formula	theory	cell volume per atom [Å³ per atom]	experimental value
rutile O2Sn	r²SCAN	12.1	volume 11.91 Å³/atom (diffraction)